First-principles data

r2SCAN+U+rVV10 predicts that NiCsBr3 (space group P63/mmc) has a calculated density of 4.78 g/cm³ and a formation energy with respect to competing phases of -47 meV/atom.

r²SCAN gives ZnBeZr (space group P63mc) a total magnetic moment per atom of 0.0 Bohr magnetons per atom.

r²SCAN predicts that BaClF (space group F-43m) has a clamped-ion permittivity ε∞ computed with the r2SCAN functional of 2.53.

HSE06 gives CrAsO4 (space group Imma) a lowering of the HSE06 energy gap when all spins are set parallel of 0.25 eV and a HSE06 electronic gap with all magnetic moments aligned parallel of 4.22 eV.

r²SCAN predicts that ordered Sr0.75Ca1.25Bi (space group P4mm) has a total magnetic moment per atom of 0.0 Bohr magnetons per atom.

r²SCAN predicts that Ni2MgLiH6 (space group P4/mmm) has a mean atomic volume of 7 A^3/atom.

HSE06 gives monoclinic NaSbS2 a calculated energy band gap of 1.2 eV. Experiment gives it an optical gap of 1.73 eV (at room temperature, by diffuse reflectance, on a powder).

r²SCAN predicts that MgBaAsH (space group P3m1) has a ΔEf of -1.0 eV per atom.

GGA-PBEsol predicts that CoLiSi (space group P4/nmm) has a ΔEf of -0.4 eV per atom.

r²SCAN gives Tm3SiN (space group Cmcm) a mean atomic volume of 19 A^3/atom.

HSE06 predicts that FeAgRb2Cl6 (space group Fm-3m) has a total magnetic moment per atom of 0.0 Bohr magnetons per atom.

r²SCAN predicts that FeK3O4 (space group I-42m) (remark: the crystal is unstable) has an O2 release energy of 0.93 eV per molecule.

GGA-PBE predicts that NaMn3O6 (space group C2/m) has a largest local moment of 2.23 μB, a spontaneous magnetization of 0.77 T, an absolute spin polarisation at the Fermi level of 100 % and a magnetic energy difference ΔE = E_other − EFM (lowest-energy other order) of 0.0 meV per magnetic atom.

r²SCAN gives Cu3La3O7 (space group Cm) a ΔEf of -2.4 eV per atom.

r²SCAN gives BiGdSb4 (space group P21/m) a total magnetic moment per atom of 0.0 Bohr magnetons per atom.

HSE06 predicts that MgMnGe (space group P4/nmm) has a calculated energy band gap of 0.0 eV.